Calculated properties

TaRu3 in Pm-3m, +1.5% uniaxial strain along [110]; vdW-DF-C09 (remark: doubtful: the k-mesh, or the interpolation on it, may be too coarse); strain energy per atom: 3.767 meV/atom; uniaxial stress (+ tensile, − compressive): 5.439 GPa
TaReS4 in P-6m2, no. 187; r2SCAN; calculated E_g: 0.00 eV
ScAlP2 in R3m, no. 160; PET-OMat-S (machine-learned potential); second-order elastic constant C44: 7.14 GPa; polycrystalline Poisson's ratio ν (Hill average): 0.386; polycrystalline longitudinal sound velocity: 6.152 km s⁻¹; polycrystalline transverse sound velocity: 2.653 km s⁻¹; elastic Debye temperature θ_D: 311.8 K
YRh3C in Pm-3m, no. 221, uniaxial strain ε = +1.5% along [111]; LDA; average volume per atom: 13.9 A^3/atom
ZnV2O6 in C2, no. 5; PBE (remark: doubtful); conduction-band effective mass: 3.57 m₀
hexagonal Na3Sb in P6_3/mmc, no. 194; HSE06; calculated E_g: 1.08 eV [observed: band gap 1.1 eV (hexagonal, n-type photocathode)]
LiAgS in F-43m, no. 216; PBE+D3(BJ); average volume per atom: 17.0 A^3/atom
CdMgC2S6 in R-3, no. 148, (0001) in-plane biaxial strain of +0.5%; HSE06@PBE; calculated direct band gap: 2.262 eV
Mn2FeCoNi12 in Pmmm, no. 47; PBEsol; density: 9.024 g/cm3; mean nearest-neighbor separation: 2.450 Å; unit-cell parameter a: 3.492 Å; unit cell dimension b: 6.987 Å; lattice constant c: 7.006 Å; mean bond length between the Co site and its 12 nearest neighbours: 2.450 Å
In4SeS3 in Pm; PBEsol; polycrystalline transverse sound velocity: 1.914 km s⁻¹; elastic Debye temperature θ_D: 220.1 K
La3InC in Pm-3m; PBEsol; incompressibility: 60 GPa
Au2AgSb in Amm2; optB86b-vdW (remark: doubtful: it includes the strain energy of another functional's geometry); ΔH_f: 0.03 eV/atom
NbPtSe4 in P2/m, no. 10, under 8 GPa; r2SCAN+D3(BJ); average volume per atom: 19.6 A^3/atom
BaMnCu2 in P4/mmm; PBE; magnetic moment: 0.98 μB/atom
PbSi3C2Ge2 in Cmm2, no. 35; GFN1-xTB (tight binding) (remark: without LO-TO splitting); highest optical phonon frequency at Γ: 729 cm^-1
Mo4Te7S in Cm, no. 8; rev-vdW-DF2 (remark: doubtful); hole effective mass m_h* harmonically averaged over directions: 2.963 m₀
NaNdO2 in I4_1/amd, no. 141; MACE-MPA-0 (machine-learned potential); average volume per atom: 15.9 A^3/atom
Cd2SSe, sheet; PBEsol; mean in-plane stiffness (2D Young's modulus): 63.78 N/m
W3MoS8 in Pmm2, no. 25, (010) biaxial strain, ε_∥ = +1.6%, ε_⊥ = 0; HSE06@PBE; calculated direct band gap: 2.028 eV [observed: Mo0.25W0.75S2 (alloy, P63/mmc): optical gap 1.9 eV (1 layer, reflectance contrast at room temperature)]
PtPd2 in I4/mmm, on the lattice of PtNi2; PBE; lowest zone-centre optic mode frequency (negative when imaginary): 181.0 cm^-1
Ga3AlN4 in Pmc2_1, no. 26, uniaxial strain ε = +3% along [100]; PBE; average volume per atom: 11.7 A^3/atom
MgZnSe2 in R3m, no. 160; PBEsol; lowest zone-centre optic mode frequency (negative when imaginary): 37.97 cm^-1; direction-averaged optical dielectric constant: 5.987; mean long-wavelength refractive index: 2.447
Nb2CAs MAX phase, (0001) in-plane biaxial strain of -0.75%; MACE-MPA-0 (machine-learned potential); average volume per atom: 14.5 A^3/atom
TaNbC2 in P-6m2, no. 187, [11-20], [1-100] shear strain component = +4.5%; PBEsol; DOS near E_F (about ±0.2 eV): 0.804 states/eV per atom; mean carrier speed at the Fermi energy: 3.438 10⁵ m/s; strain energy per atom: 11.54 meV/atom; τ: 7.238 GPa